Computed values

- Hf2Zr2N3 (I4/mmm): MACE-MPA-0 (machine-learned potential) lowest optical phonon at the zone centre (negative if imaginary) 132.0 cm⁻¹
- YCu2P2 (P-3m1): LDA+SOC (remark: doubtful: it includes the strain energy of another functional's geometry) formation energy -0.78 eV per atom
- BaVF6 (R-3m): MACE-MPA-0 (machine-learned potential) volume 15.2 Å³ per atom
- PtPd3 (R-3m): PBEsol+DMFT largest lasting moment of a d shell in the paramagnet 0.106 μB, largest instantaneous moment of a d shell 0.735 μB, mass enhancement of the quasiparticles 1.145
- Cr3MnAl2 (P4mm): rSCAN density of states within about 0.2 eV of the Fermi level 0.616 states/eV per atom
- Na2HgF5 (P4/mmm): PET-MAD-S 1.6 (machine-learned potential) formation energy -1.88 eV per atom
- IrMnTe4 (P2/m): rVV10 (remark: without LO-TO splitting) highest zone-center phonon 211 cm⁻¹
- BN (F-43m), +2.25% shear strain between [110] and [001]: DFT (LDA) lowest optical phonon at the zone centre (negative if imaginary) 1047 cm⁻¹
- HfTi3P2 (I4mm): DFT-PBEsol resistivity times mean free path, ρλ (in the basal plane) 11.02 10⁻¹⁶ Ω m², resistivity times mean free path, ρλ (along c) 36.95 10⁻¹⁶ Ω m², Poisson's ratio (Hill average) 0.270, longitudinal speed of sound in a polycrystal 6.366 km/s, transverse speed of sound in a polycrystal 3.573 km/s, elastic Debye temperature 479.9 K
- Rb5AgSOTe (P4mm): DFT-r2SCAN (remark: without LO-TO splitting) highest zone-center phonon 545 cm⁻¹
- NbVC (Cmmm): DFT-PBEsol formation energy -0.49 eV per atom
- Sc3Se2O2 (C2/m): N12 volume 16.0 Å³ per atom
- ZnRh2Pt (I4/mmm): DFT-r2SCAN formation energy -0.23 eV per atom
- MoGeAs (P3_212): MACE-MPA-0 (machine-learned potential) formation energy 0.03 eV per atom
- Ga2TeS2 (I41md): DFT-r2SCAN formation energy -0.71 eV per atom
- WSTe (R3m), (0001) plane strained biaxially by -1%: r2SCAN+rVV10 energy relative to the unstrained cell 3.092 meV/atom, mean in-plane stress, positive in tension -2.273 GPa
- TlCdFBr2 (P21/m), +1% biaxial strain in the (001) plane: rVV10 calculated band gap 2.76 eV
- CuCd2InSe4 (Cm): r2SCAN+D3(BJ)-ATM calculated band gap 0.00 eV; vs experiment: CuCd2InSe4 (alloy, F-43m): band gap = 1.05 eV
- Zr4Fe2Pd2Bi3Sb (C2): DFT-HSE06 lowest optical phonon at the zone centre (negative if imaginary) 74.87 cm⁻¹
- In5N2P2As (R3m): DFT-r2SCAN (remark: without LO-TO splitting) highest zone-center phonon 526 cm⁻¹
- Cu2HgTiSe4 (I-42m): DFT-HSE06 formation energy -0.62 eV per atom
- CoPt3 (Pm-3m), +3.6% shear strain between [110] and [001]: GAM magnetic moment 0.87 μB per atom; vs experiment: unstrained Co0.25Pt0.75 (Pm-3m): saturation moment per atom = 0.7 μB
- Ga5PAs3Sb (R3m): PET-OMAD-S (machine-learned potential) volume 23.3 Å³ per atom
- pyrochlore Lu2V2O7 (Fd-3m), at 12 GPa: MACE-MPA-0 (machine-learned potential) lowest optical phonon at the zone centre (negative if imaginary) 72.97 cm⁻¹